DFT results

crystal	symmetry	case	theory	remark	highest phonon wavenumber at q = 0 (without LO–TO splitting) [1/cm]	measured
Ca6SnBiN2	Fm-3m	-	LDA	without LO-TO splitting	411	-
body-centered tetragonal ZnO	-	+3% biaxial strain in (001), no Poisson relaxation	PBEsol	without LO-TO splitting	536	unstrained ZnO (P63mc): highest zone-centre phonon = 551.7 cm⁻¹ (single crystal, 10 K, inelastic neutron scattering)
zinc-blende SnGe	-	-	PET-OMat-S (machine-learned potential)	without LO-TO splitting	221	-
nitratine (NaNO3)	R-3c	-2% (0001) biaxial strain	PET-MAD-S 1.6 (machine-learned potential)	without LO-TO splitting	1374	NaNO3 (R-3c): highest zone-centre phonon = 1384 cm⁻¹ (powder, film, micro-Raman)